Ag5MnTe6 (C2/m) / r2SCAN+rVV10 / states at the Fermi level per eV per atom of its element (Ag 4d): 0.15 / states at the Fermi level per eV per atom of its element (Mn 3d): 0.28 / states at the Fermi level per eV per atom of its element (Te 5s): 0.011 / states at the Fermi level per eV per atom of its element (Te 5p): 0.74
Sc3Cu3Ge2Si (P-62m) / r²SCAN (remark: metallic, and in good metals electrons carry most of the heat) / bulk over shear modulus: 1.46 / longitudinal sound speed: 6.19 km/s / transverse sound speed: 3.70 km/s / mean sound speed: 4.10 km/s / Debye temperature: 486 K / minimum lattice thermal conductivity: 1.2 W/(m K)
Ba2BiSb2 (P4/mbm, #127) / r2SCAN+rVV10 / wavelength (dip in reflectance): 440 nm / reflectance (dip in reflectance): 40 %
CrSO4·3H2O (Cc, #9) / r2SCAN+U / quadrupole coupling size (S): 2.69 MHz / highest NQR line (S): 1.35 MHz
Sb2O3(TeO3)2 (P2_1/c, #14) / r²SCAN / mean Bader basin volume (Sb): 8.7 Å³ / mean Bader basin volume (Te): 18.3 Å³ / mean Bader basin volume (O): 14.2 Å³
Sr3CaSi8 (R32) / r²SCAN / reflectance (450 nm): 52 % / reflectance (550 nm): 50 % / reflectance (633 nm): 52 % / reflectance (650 nm): 52 %
V6IrGa (Amm2, #38), Mössbauer hyperfine parameters of 193Ir / r²SCAN / isomer shift against Ir metal (Ir): 2.16 mm/s
La3CoGe2 (Pnma, #62) / r²SCAN / net moment: 0.01 μB/atom
Cs2AgYCl6 (Fm-3m, #225) / r2SCAN+rVV10 / energy of formation: -2.23 eV/atom
C4H14MnN8O6 (P-1, #2) / r2SCAN+rVV10 / elastic constant (C44): 6.5 GPa / elastic constant (C55): 14.5 GPa / elastic constant (C66): 8.0 GPa / elastic constant (C14): -0.2 GPa / elastic constant (C15): -1.2 GPa / elastic constant (C16): -8.5 GPa
Eu2MnSi2O7 (P-42_1m, #113) / r2SCAN+U / magnetisation: 0.62 T; vs measured: saturation moment per atom 0.75 μB (powder, M(H) up to 9 T at 1.8 K)
AgGeTeO6 (C2/c, #15) / r²SCAN / sizes of spin moments (with spin-orbit coupling, Ag): 0.48 μB
Rb3SbCl6 (P21/c) / r2SCAN+rVV10 / energy of formation: -1.84 eV/atom
K2Sn3Cl8 (C2/m, #12) / r2SCAN+rVV10 / mean electron mass: 0.96 m_e
ScZr2Ti2 (P4/mbm, #127) / r²SCAN / absorption of a small sphere in water (400 to 700 nm): 13 μm²/μm³ / absorption of a small sphere in water (700 to 1350 nm): 4.1 μm²/μm³
CsAg(BF4)2 (R-3, #148) / r²SCAN / energy of formation: -2.87 eV/atom
LaInGeSe4 (P2_1, #4) / r2SCAN+rVV10 / energy above hull: 120 meV/atom / cohesive energy: 4.16 eV/atom / density: 5.36 g/cm³
Ti3Nb2Mo3 (Immm, #71) / r²SCAN / field gradient Vzz (Nb): 1.61 ×10²¹ V/m² / field gradient's asymmetry (Nb): 0.41 / quadrupole coupling size (Nb): 12.4 MHz / highest NQR line (Nb): 2.04 MHz
CeNd2PmN4 (P2/m, #10) / r²SCAN / site moments without the 4f moments of Nd and Pm (Ce): 0.41 μB
rock-salt ThS / HSE / calculated band gap: 0.00 eV; vs measured: band gap 0 eV (a metal, no gap)
NaUI4Br2 (C2, #5) / r2SCAN+U / band centre from the valence band top (filled shells, Br 4p): -1.95 eV
Mn2IBrCl2 (R3m) / r2SCAN+U+rVV10 / effective density of valence states at 300 K: 7e+19 per cm³ / distance to the next valence band of its spin: 0.00 eV / distance to the valence top of the other spin: 0.57 eV
RbAgCaCl4 (P2_1/m, #11) / r2SCAN+rVV10 / calculated band gap: 3.90 eV
Ag3TeF7 (Cmc2_1, #36) / r²SCAN / electrons per atom (filled shells, Ag 4d): 9.9 / band centre from the valence band top (filled shells, Ag 4d): -1.21 eV / electrons per atom (filled shells, Te 5s): 1.6 / band centre from the valence band top (filled shells, Te 5s): -9.14 eV / electrons per atom (filled shells, Te 5p): 1.5 / band centre from the valence band top (filled shells, Te 5p): -6.36 eV
C7H6ClFN2S (P-1, #2) / HSE / calculated least direct gap: 4.31 eV / calculated band gap with spin-orbit coupling: 4.27 eV
Au7Al5 (C2/m) / r²SCAN / reflectance (450 nm): 65 % / reflectance (550 nm): 67 % / reflectance (633 nm): 67 % / reflectance (650 nm): 67 %
AgAuS2 (C2/m, #12) / GW (G0W0 from HSE06) / calculated least direct gap: 1.38 eV / quasiparticle weight at valence top: 0.77 / quasiparticle weight at conduction bottom: 0.78
Ba2Cu2Te2S (C2/m, #12) / r2SCAN+rVV10 shifted to the HSE06 gap / refractive index at long wavelengths: 2.74 / electronic permittivity: 7.48 / refractive index at 589 nm: 3.11 / birefringence at long wavelengths: 0.122 / birefringence at 589 nm: 0.271 / onset of direct absorption at 1 per μm: 1.83 eV
Ca3CeTh2P6 (C2/m, #12) / r2SCAN+rVV10 / field gradient Vzz (Ce): 4.23 ×10²¹ V/m² / field gradient's asymmetry (Ce): 0.06 / field gradient Vzz (Th): 9.53 ×10²¹ V/m² / field gradient's asymmetry (Th): 0.02 / quadrupole coupling size (Th): 717 MHz / highest NQR line (Th): 215 MHz
C4H10N4Si (P2_1, #4) / r2SCAN+rVV10 / mean electron mass: 14.00 m_e
TiSnBi (Fddd, #70) / r²SCAN / mean interband ε2 from 800 to 2500 nm: 46
Li2BrCl (P-4m2, #115) / r2SCAN shifted to the HSE06 gap / refractive index at long wavelengths: 1.62 / electronic permittivity: 2.64 / refractive index at 589 nm: 1.64 / birefringence at long wavelengths: 0.003 / birefringence at 589 nm: 0.003 / Abbe number: 45